First-principles data

PET-OMat-S (machine-learned potential) run on TiTaMo2 (space group P4mm) finished: energy of formation = -0.08 eV/atom
PBEsol+SOC run on PrFe2Si2(101) surface (space group I4/mmm), 3.6 Å thin film finished: density of states within about 0.2 eV of the Fermi level = 1.370 states/eV per atom, largest spin moment on one atom = 0.713 μB, largest orbital moment on one atom, in size = 0.179 μB
PBEsol run on alpha-Sn (space group Fd-3m), Br_Sn center, substituted fraction x = 1/32 finished: substitution energy = 0.57 eV
r2SCAN+D3(BJ)-ATM run on AgInTiS3 (space group Cmcm) finished: volume = 21.3 Å³/atom
PBEsol run on B2S2O9, Va_B[0] center in a sheet, simulation box of 52 atoms (remark: doubtful) finished: electron affinity = 8.98 eV
PBEsol run on Sr2Ir2InSi (space group P4mm), Hf_Sr center (9-fold site), substituted fraction x = 1/8 finished: substitution energy = 0.52 eV
r2SCAN run on CaMg6Cu6 (space group P6/mmm), Va_Mg[0] center (14-fold site), simulation box of 39 atoms finished: density of states within about 0.4 eV of the Fermi level = 0.396 states/eV per atom
r2SCAN+rVV10 run on C14 TiCr2 finished: volume = 13.2 Å³/atom; vs experiment: volume = 14.05 Å³/atom (diffraction)